DFT results

1T-PtSe2 (P-3m1), +2.25% biaxial strain in the (0001) plane
functional: DFT-r2SCAN
near-Fermi-level density of states (DOS, window half-width ≈ 0.2 eV): 0.228 states/eV per atom
mean Fermi velocity ⟨vF⟩: 3.995 10⁵ m/s

C8H6N2O2S4 (P-1, no. 2), at 1.5 GPa
functional: HSE06+D3
calculated band gap: 1.75 eV

V5Cr3 intermetallic (P4/mmm, no. 123)
functional: DFT-PBEsol
remark: doubtful: two programs disagree under PBEsol
reflectance at 589 nm: 60.95 %
refractive index n (λ = 589 nm): 4.090
Im(ñ) at 589 nm: 3.998
refractive index n (λ = 193 nm): 0.673
Im(ñ) at 193 nm: 2.306

C10H16O5 (P1, no. 1), at 0.5 GPa
functional: r2SCAN+D3(BJ)
calculated direct gap Eg,dir: 6.171 eV

Rb3KIn4Sb4H4 (R3m, no. 160)
functional: DFT-PBEsol
formation enthalpy: -0.27 eV/atom

CuIn3Bi3 intermetallic (Fmm2, no. 42)
functional: DFT-r2SCAN
near-Fermi-level density of states (DOS, window half-width ≈ 0.2 eV): 0.415 states/eV per atom

BaHfPd2Sb2 (P-3m1)
functional: DFT-r2SCAN
V/N: 24.7 Å3/atom

chromium tantalum zirconium carbide (Cr2TaZrC4) (P2/m, no. 10), on the lattice of Cr2TaNbC4
functional: MACE-MPA-0 (machine-learned potential)
isotropic shear modulus μ (Hill approximation): 168.9 GPa
Hill Young's modulus EH: 430.8 GPa
polycrystalline Poisson's ratio ν (Hill average): 0.275
polycrystalline P-wave velocity: 7.788 km/s
transverse sound velocity vt of the polycrystalline aggregate: 4.337 km/s
θD^el: 671.7 K

Pb5STe2Se2 (Imm2, no. 44)
functional: DFT-HSE06
V/N: 30.9 Å3/atom

platinum sulfide (PtS2) (Pnnm, no. 58)
functional: mBEEF
V/N: 17.7 Å3/atom
observed: PtS2 (P-3m1): volume 18.26 Å³/atom (diffraction)

Tl2SbBi (P-4m2)
functional: DFT-r2SCAN
lattice parameter a: 4.801 Å
c: 6.826 Å
density: 7.804 g/cm3
⟨dNN⟩: 2.932 Å

Fe2MnPd intermetallic (Fm-3m, no. 225)
functional: DFT-PBEsol
remark: doubtful
near-Fermi-level density of states (DOS, window half-width ≈ 0.2 eV): 1.445 states/eV per atom
spin polarisation of the electronic states near the Fermi level: -5.00 %

Hf2Ga3 (Cmcm), +1.5% uniaxial strain along [010], other dimensions held
functional: DFT-PBEsol
remark: doubtful
strain energy per atom: 2.675 meV/atom

MnN2Se2 (P-3m1, no. 164)
functional: vdW-DF-cx
magnetization M: 0.56 μB/atom

Al2Ga4SbPAs4 (Cm, no. 8)
functional: DFT-HSE06
calculated band gap: 1.38 eV

Co6AlGa (P4/mmm), -0.75% biaxial strain in the (110) plane
functional: DFT-PBEsol
V/N: 10.9 Å3/atom

S (Cmcm), at 6 GPa
functional: HSE06+D3
longest center-to-vertex distance in the S coordination polyhedron: 1.851 Å
relative volume variation: -24.76 %

SrCu2O2 (I41/amd)
functional: PET-MAD-S 1.6+D3(BJ) (machine-learned potential)
V/N: 14.3 Å3/atom

Ni2B (I4/mcm)
functional: DFT-PBEsol
V/N: 8.5 Å3/atom
observed: volume 8.82 Å³/atom (diffraction)

TlSe-type InGaSe2 (I4/mcm, no. 140), +2.4% uniaxial strain along [110]
functional: DFT-r2SCAN
average lateral strain: -0.576 %

palladium silver telluride (Pd5Ag2Te) (I4mm, no. 107), +2.4% uniaxial strain along [001]
functional: DFT-PBEsol
V/N: 16.1 Å3/atom

Zn2Al (Immm)
functional: PET-MAD-S 1.6 (machine-learned potential)
V/N: 15.0 Å3/atom

titanium tantalum germanide (TiTaGe) (P4/nmm, no. 129)
functional: DFT-PBEsol
remark: without LO-TO splitting
highest-frequency Γ mode without LO–TO splitting: 273 1/cm

indium gallium nitride (In5Ga3N8) (C222, no. 21)
functional: DFT-r2SCAN
threshold energy for strong absorption (10 per micrometer): 3.235 eV
reflectance at 589 nm: 26.00 %
refractive index n (λ = 589 nm): 3.070
Im(ñ) at 589 nm: 0.174
refractive index n (λ = 193 nm): 2.169
Im(ñ) at 193 nm: 2.614